Computed values

Within HSE06, a neutral missing Pb atom (next to 3 S) in Pb5 S5 Te1 Zn1 (space group P1) (24-atom cell) is found to have a computed widest gap near the Fermi level of 1.283 eV and a computed gap between filled and empty levels of 0.525 eV. A N atom occupying a P lattice site (site 3 of 3) in Al1 As3 In5 P3 (space group P1) (1 in 6) was studied in B3PW91, where its computed widest gap near the Fermi level equals 0.800 eV and its computed gap between filled and empty levels equals 0.800 eV. Pt2 S1 Se1 (space group P-4m2) was studied in DD-PBE0, where its computed widest gap near the Fermi level equals 0.690 eV and its computed gap between filled and empty levels equals 0.690 eV. H1 Te2 V1 (space group R3m) was studied in rev-vdW-DF2, where its computed widest gap near the Fermi level equals 0.685 eV and its computed gap between filled and empty levels equals 0.685 eV. An Au atom occupying a Pb lattice site (next to 5 Se and 1 Te) in Pb5 Se2 Te3 (space group Fmmm) (1 in 15) was studied in HSE06, where its computed widest gap near the Fermi level equals 0.924 eV and its computed gap between filled and empty levels equals 0.000 eV. A neutral missing Zr atom in Cl6 Hg3 S2 Zr1 (space group P21/c) (48-atom cell) was studied in MVS (remark: doubtful: the cell, or its vacuum, may be too small for this result), where its computed widest gap near the Fermi level equals 2.906 eV and its computed gap between filled and empty levels equals 0.076 eV. La substituting for Ta (site 1 of 2) in BiTaO4 (space group P-1) (1 in 4) was studied in DD-RSH-CAM (remark: doubtful), where its computed widest gap near the Fermi level equals 2.914 eV. In the lab, undoped BiTaO4 (P-1) shows a band gap of 3.06 eV (powder, UV-vis diffuse reflectance). Within HSE06, a Fe atom occupying a Ge lattice site in Bi2 Ge3 O9 (space group P63/m) (1 in 6) is found to have a computed widest gap near the Fermi level of 1.901 eV, a computed gap between filled and empty levels of 1.842 eV, a net spin moment of the cell of 4 μB and a largest spin moment on one atom of 3.261 μB. Within HSE06, a Te atom occupying a Bi lattice site in Bi1 Ca4 N1 Se1 (space group Cmcm) (1 in 4) is found to have a computed widest gap near the Fermi level of 1.617 eV and a computed gap between filled and empty levels of 0.000 eV. Within r2SCAN, an Ag atom occupying a Mg lattice site (site 1 of 3) in Mg3 Se1 Te2 (space group Cc) (1 in 18) is found to have a computed widest gap near the Fermi level of 2.495 eV and a computed gap between filled and empty levels of 0.111 eV. Within optB88-vdW, a neutral Pb-on-Se antisite in MgPbSSe (space group P-6m2) (32-atom cell) (remark: doubtful) is found to have a computed widest gap near the Fermi level of 0.286 eV. Within LAK, cubic perovskite KTaO3 is found to have a computed widest gap near the Fermi level of 2.792 eV and a computed gap between filled and empty levels of 2.792 eV. Experiment gives KTaO3 (Pm-3m) a band gap of 3.5 eV (n-type). Within HISS, K2 Se1 Sn1 Te1 (space group P-1) is found to have a computed widest gap near the Fermi level of 1.412 eV and a computed gap between filled and empty levels of 1.412 eV. Se substituting for O in spinel ZnGa2O4 (space group Fd-3m) (1 in 16) was studied in DD-r²SCANH, where its computed widest gap near the Fermi level equals 3.635 eV and its computed gap between filled and empty levels equals 3.635 eV. Within r²SCAN+rVV10, Ge6 S1 Sn1 Te6 (space group Cm) is found to have a computed widest gap near the Fermi level of 0.528 eV and a computed gap between filled and empty levels of 0.528 eV. Within PBEsol+D3(BJ), As substituting for S in Li6S2Se (space group C2/m) (1 in 8) is found to have a computed widest gap near the Fermi level of 2.187 eV and a computed gap between filled and empty levels of 0.000 eV. Within HSE06, In2Ga2Al3Sb7 (space group P1) is found to have a computed widest gap near the Fermi level of 1.111 eV and a computed gap between filled and empty levels of 1.111 eV. Within HSE06, MgCd2Zn3Se6 (space group P3m1) is found to have a computed widest gap near the Fermi level of 1.987 eV and a computed gap between filled and empty levels of 1.987 eV. Within PBEsol, a sheet of WMoS4 is found to have a computed widest gap near the Fermi level of 1.863 eV and a computed gap between filled and empty levels of 1.863 eV. Within DD-PBE0, a Mo atom occupying a vanadium lattice site in Mg1 O3 V1 (space group Cmcm) (1 in 6) (remark: doubtful) is found to have a computed widest gap near the Fermi level of 3.121 eV. Within PBEsol, GaSi3C3N (space group Pm) is found to have a computed widest gap near the Fermi level of 2.517 eV and a computed gap between filled and empty levels of 2.517 eV. Within DD-r²SCANH, a Cu atom occupying a Sn lattice site in orthorhombic Cd2SnO4 (1 in 4) (remark: doubtful: a hybrid seldom loses a moment, so this one has probably kept a false state from its start) is found to have a computed widest gap near the Fermi level of 0.778 eV, a computed gap between filled and empty levels of 0.000 eV, a net spin moment of the cell of 0.000 μB and a largest spin moment on one atom of 0.000 μB. Within optB88-vdW, a Cu atom occupying a Si lattice site in O2 Si1 (space group P6322) (1 in 12) is found to have a computed widest gap near the Fermi level of 4.437 eV and a computed gap between filled and empty levels of 0.476 eV. In the lab, undoped O2 Si1 (phase not stated) shows a band gap of 9.0 eV (indirect). Within HSE06, Ba substituting for Cs in Cs2KMoF6 (space group Fm-3m) (1 in 6) (remark: doubtful: the cell's symmetry or starting geometry may have kept it from a lower structure) is found to have a computed widest gap near the Fermi level of 2.484 eV and a computed gap between filled and empty levels of 0.000 eV. Within rev-vdW-DF2, a neutral missing H atom (site 1 of 2) in Br1 H2 I3 Y2 (space group P3m1) (32-atom cell) is found to have a computed widest gap near the Fermi level of 1.628 eV and a computed gap between filled and empty levels of 0.306 eV. Within PBEsol, a neutral missing Cd atom (next to 4 S) in Cd6 S5 Se1 (space group C222) (24-atom cell) (remark: doubtful: the moment doesn't fit the electron count, so bands are partly filled on this k-mesh) is found to have a computed widest gap near the Fermi level of 1.066 eV and a computed gap between filled and empty levels of 0.000 eV. Within HSE06, a neutral S vacancy (4-fold site) in a sheet of Sn2S3 (30-atom cell) is found to have a computed widest gap near the Fermi level of 1.092 eV and a computed gap between filled and empty levels of 1.092 eV. A Te atom occupying an As lattice site (site 1 of 3) in As3 Ga3 In2 Sb2 (space group Cm) (1 in 9) was studied in HSE06, where its computed widest gap near the Fermi level equals 0.211 eV and its computed gap between filled and empty levels equals 0.000 eV. Within HSE06, a neutral missing O atom (site 2 of 2) in Mn3 O6 W1 (space group R3) (40-atom cell) is found to have a computed widest gap near the Fermi level of 1.516 eV, a computed gap between filled and empty levels of 1.516 eV, a net spin moment of the cell of 20 μB and a largest spin moment on one atom of 4.400 μB. Within r²SCAN+D3(BJ)-ATM, a P atom occupying a S lattice site (next to 3 Sn) in Hf1 S6 Se2 Sn3 (space group C2/m) (1 in 12) is found to have a computed widest gap near the Fermi level of 0.339 eV and a computed gap between filled and empty levels of 0.339 eV. Within PBE0, a Cl atom occupying an O lattice site (site 1 of 7) in α-Na2Cr2O7 (1 in 28) is found to have a computed widest gap near the Fermi level of 3.888 eV, a computed gap between filled and empty levels of 3.888 eV, a net spin moment of the cell of 1 μB and a largest spin moment on one atom of 0.809 μB. Cl4 N1 V1 (space group P-1) was studied in LC-ωPBE, where its computed widest gap near the Fermi level equals 8.027 eV and its computed gap between filled and empty levels equals 8.027 eV.